DFT results

[r2SCAN+rVV10] (0 0 1) PdSi surface (space group Pmmn), slab thickness = 10.0 Å: calculated VBM–CBM gap = 0.00 eV [expt.: bulk PdSi (B31, Pnma): band gap 0 eV (a metal, no gap)]
[HSE06@PBE] wurtzite InP (space group P63mc): calculated VBM–CBM gap = 1.16 eV [expt.: InP (P63mc): band gap 1.42 eV (nanostructure, 300 K, photoluminescence)]
[HSE06] monoclinic ZrO2 (space group P21/c): calculated VBM–CBM gap = 5.22 eV [expt.: band gap 5.5 eV]
[HSE06@PBE] HfZrO4 (space group Pmmn): calculated VBM–CBM gap = 6.21 eV
[PBEsol] (1 1 0) Au surface (space group Fm-3m), slab thickness = 8.7 Å: calculated VBM–CBM gap = 0.00 eV [expt.: bulk Au (Fm-3m): band gap 0 eV (a metal, no gap)]
[r2SCAN] Li3GaAl2O6 (space group C2/m): calculated VBM–CBM gap = 6.04 eV
[LDA] Pd3Ni (space group C2/c): calculated VBM–CBM gap = 0.00 eV
[rev-vdW-DF2] Sb4SeTe5 (space group C2/m), sheet, 1 layer: calculated VBM–CBM gap = 0.59 eV
[r2SCAN] Na2S3 (space group Cmc21): calculated VBM–CBM gap = 1.51 eV
[HSE06] (0 1 0) Hg2Zn3S4Se surface (space group Imm2), slab thickness = 5.9 Å: calculated VBM–CBM gap = 2.03 eV
[PBE0@PBE] InGaSSe (space group R3m), sheet, 1 layer: calculated VBM–CBM gap = 2.94 eV
[PW91] In2GaAlO6 (space group R3): calculated VBM–CBM gap = 1.96 eV
[HSE06@PBE] Ag4AlIn3Te8 (space group C2): calculated VBM–CBM gap = 1.11 eV
[HSE06] C (space group Fd-3m): calculated VBM–CBM gap = 5.31 eV [expt.: band gap 5.47 eV (diamond)]
[HSE06] KMg4AsO3 (space group P-6m2): calculated VBM–CBM gap = 2.17 eV
[PBEsol] (11-20) ordered Cd0.5Zn0.5Se surface (space group P3m1), slab thickness = 6.3 Å: calculated VBM–CBM gap = 1.84 eV [expt.: bulk Cd0.5Zn0.5Se (alloy, F-43m): band gap 2.1 eV (experimental value quoted from Adachi's 2009 compilation)]
[r2SCAN] (11-20) SrAlGe surface (space group P-6m2), slab thickness = 6.5 Å: calculated VBM–CBM gap = 0.00 eV [expt.: bulk SrAlGe (P-6m2): band gap 0 eV (a metal, no gap)]
[PBE] (1 0 0) Cu2NiSn surface (space group Ama2), slab thickness = 8.6 Å: calculated VBM–CBM gap = 0.00 eV
[mBJ] NaSr3BiO6 (space group R-3c): calculated VBM–CBM gap = 3.22 eV
[PBEsol] ZnPtAs2 (space group R3m): calculated VBM–CBM gap = 0.00 eV
[PBE] Co2TaNb5S12 (space group P321): calculated VBM–CBM gap = 0.00 eV
[HSE03] Mg5ZnO6 (space group P31m): calculated VBM–CBM gap = 4.42 eV
[LDA] (1 0 0) TiPdSi2 surface (space group Pmn21), slab thickness = 5.9 Å: calculated VBM–CBM gap = 0.00 eV
[PBEsol] (11-20) SnSi2CGe2 surface (space group P3m1), slab thickness = 5.7 Å (remark: doubtful: the cell's symmetry or starting geometry may have kept it from a lower structure): calculated VBM–CBM gap = 0.00 eV